Computed values

* LaN (F-43m): r2SCAN formation energy -1.4 eV/atom; vs expt.: LaN (Fm-3m): formation enthalpy = -316.9 kJ/mol (powder, 298 K, oxide melt solution calorimetry)